Compound & Symmetry & System & Functional & Calculated E_g (direct) [eV] & measured \\
\hline
ScGaO3 & Pnma, #62 & -0.75% uniaxial strain parallel to [001] & r²SCANh & 5.713 & - \\
Ge3Br2I4 & P-3m1, #164 & +1% equibiaxial strain in (0001) & rSCAN & 1.494 & - \\
In3Se2S & - & sheet, +1% biaxial strain in its plane & rSCAN & 1.878 & - \\
MgZnO2 & Cmmm, #65 & +1.6% equibiaxial strain in (001) & HSE06@PBE & 3.692 & MgZnO2 (alloy, P63mc): band gap 4.5 eV (film) \\
Sn2LaTaO6 & C2/m, #12 & - & GGA-PBEsol & 1.891 & - \\
cubic CsPbCl3 & Pm-3m, #221 & - & GGA-PBE & 2.222 & - \\
ScInN2 & Cm, #8 & applied [001]–[010] shear of +2.4% & GGA-PBE & 1.470 & - \\
Hg3SO6 & P3_121, #152 & +1.2% equibiaxial strain in (0001) & r²SCAN+D3(BJ) & 0.962 & - \\
Li2BiNbO6 & R-3, #148 & under 4 GPa pressure & HSE06@PBE & 3.191 & - \\
LaScSi2O7 & C2, #5 & -3% equibiaxial strain in (001) & HSE06 hybrid DFT & 6.881 & - \\
Mg4TiSnO8 & F-43m, #216 & - & GGA-PBE & 3.093 & - \\
NaO4I & I4_1/a, #88 & -1.2% uniaxial strain parallel to [110] & HSE06@PBE & 4.009 & - \\
Li5F3Cl2 & R-3m, #166 & under 6 GPa pressure & LAK & 5.698 & - \\
SnPtS4 & P2/m, #10 & - & HSE06 hybrid DFT & 2.281 & - \\
ScNaH2F2 & R3m, #160 & - & vdW-DF-cx & 3.359 & - \\
Ge3Si5 & P3m1, #156 & - & GGA-PBE & 0.503 & - \\
Mg2AsBr & R-3m & -1% biaxial strain in the (10-10) plane & GGA-PBE & 0.802 & - \\
RbHS & P2_1/m, #11 & - & r2SCAN meta-GGA & 3.640 & - \\
In3GaAs4 & R3m, #160 & -0.8% equibiaxial strain in (0001) & HSE06 hybrid DFT & 0.367 & unstrained In0.75Ga0.25As (alloy, F-43m): band gap 0.57 eV (12 K, band-to-band photoluminescence peak) \\
GaBO2Te & Cc & - & GGA-PBE & 1.168 & - \\
InGa3Al2As6 & P3m1, #156 & - & GGA-PBEsol & 0.193 & - \\
InAlN2 & P3m1, #156 & +1.5% biaxial strain parallel to (0001), zero out-of-plane strain & GW (G0W0@PBE) & 1.972 & Al0.5In0.5N (alloy, wurtzite, P63mc): optical gap 2.56 eV (film, sputtered on sapphire, degenerate n-type 10^20-10^21 cm-3, Burstein-Moss shifted) \\
Li2BiSbO4 & Pmma & - & HSE06 hybrid DFT & 1.389 & - \\
α-quartz SiO2 & - & - & HSE06 hybrid DFT & 7.971 & SiO2 (P42/mnm): optical gap 8.75 eV (single crystal, 290 K, optical absorption threshold) \\